Zn4WN4Te (space group I-4) by DFT (r2SCAN) => magnetization M 0.00 μ_B/atom
Bi₄O₇ (space group P-1) by hybrid DFT (HSE06) => theoretical electronic band gap 2.40 eV [experiment: band gap = 1.82 eV (powder, UV-vis diffuse reflectance)]
Ti2AsSe2 (space group R-3m) by DFT (r2SCAN) => average volume per atom 20.8 Å³/atom
MgGa₂GeN₄ (space group I-42m) by hybrid DFT (HSE06) => theoretical lowest direct bandgap 3.43 eV
Hf4Ge2N3 (space group P63/mmc) by DFT (r2SCAN) => G 95 GPa, E-modulus 242 GPa
RbFe(CO₃)(SeO₃) (space group R3) by r2SCAN+U+rVV10 => maximum local moment m_max 4.03 Bohr magnetons, net magnetization 0.00 T, lowest energy among non-FM spin configurations, referenced to FM -13 meV per magnetic atom
YNi2Zn3 (space group P6/mmm), (20-21) surface, no spin by DFT (r2SCAN) => E_vac − EF 4.16 eV
VO(OH) (vanadium oxyhydroxide) (space group I4/m) by DFT (r2SCAN) => crystallographic density Dx 3.37 g/cc, cohesive energy 5.19 eV atom⁻¹ [experiment: VO(OH) (montroseite, Pnma): density = 4 g/cm³]
Hf₈O₁₅F₂ (space group P-1) by DFT (r2SCAN) => average volume per atom 11.6 Å³/atom
SiO2 (space group Ia-3d) by DFT (r2SCAN) => enthalpy of formation -3.00 eV atom⁻¹ [experiment: SiO2 (alpha, P3121): formation enthalpy = -910.94 kJ/mol, or -3.1471 eV/atom (298 K)]
K₁₆CoMo₇O₃₂ (space group Pm) by r2SCAN+U => enthalpy of formation -2.04 eV atom⁻¹
LaAc₂V₂N₆ (space group I4/mmm) by DFT (r2SCAN) => enthalpy of formation -1.46 eV atom⁻¹
HfTaSi (space group I4/mmm) by DFT (r2SCAN) => average volume per atom 17.7 Å³/atom
GdZr₆MoO₁₆ (space group I422) by DFT (r2SCAN) => enthalpy of formation -3.47 eV atom⁻¹
La₈Rh₇ (space group P-3m1) by DFT (r2SCAN) => G 23 GPa, E-modulus 63 GPa
Cu₂MgSiTe₄ (space group I-42m) by hybrid DFT (HSE06) => theoretical lowest direct bandgap 1.65 eV, theoretical Eg^SOC 1.35 eV
Ba₄Ti₂O₇(O₂) (space group P4/nmm) by hybrid DFT (HSE06) => theoretical electronic band gap 3.41 eV
WRu15Si16 (space group Fm-3m) by DFT (r2SCAN) => G 111 GPa, E-modulus 294 GPa
Co₅AlB₄ (space group Pmmm) by DFT (r2SCAN) => crystallographic density Dx 6.93 g/cc, decomposition energy (negative if stable) 172 meV per atom, cohesive energy 5.36 eV atom⁻¹, D(EF) 0.43 per eV per atom
Bi₂HgO₄ (space group P2₁/c), vacant O site by the study of a defect in HSE06 (with r2SCAN's lattice and size correction) => depth of the defect donor level from the conduction band edge (HSE06 hybrid functional) 1.24 eV, HSE06-calculated depth of the deepest anion vacancy defect level, measured from the nearer of the VBM and CBM 1.24 eV
Y₆Nb₃C₈ (space group P-31m), compare: mixture by DFT (LDA) => volume in the local-density approximation 14.27 Å³/atom, energy of formation ΔEf (DFT-LDA) -0.406 eV atom⁻¹, maximum local magnetic moment (LDA) 0.00 Bohr magnetons
Ba₆Hf₄Nb₄O₁₉ (space group I4/mmm) by DFT (r2SCAN) => surface energy of the most stable facet and termination 0.57 J m-2, work function of the most stable termination of the lowest-energy surface 1.31 eV
AgScZr₂Te₆ (space group P-31m) by DFT (r2SCAN) => magnetization M 0.00 μ_B/atom
AlRuO₄ (space group Cmmm), (010)-oriented surface by DFT (r2SCAN) => E_vac − EF 6.95 eV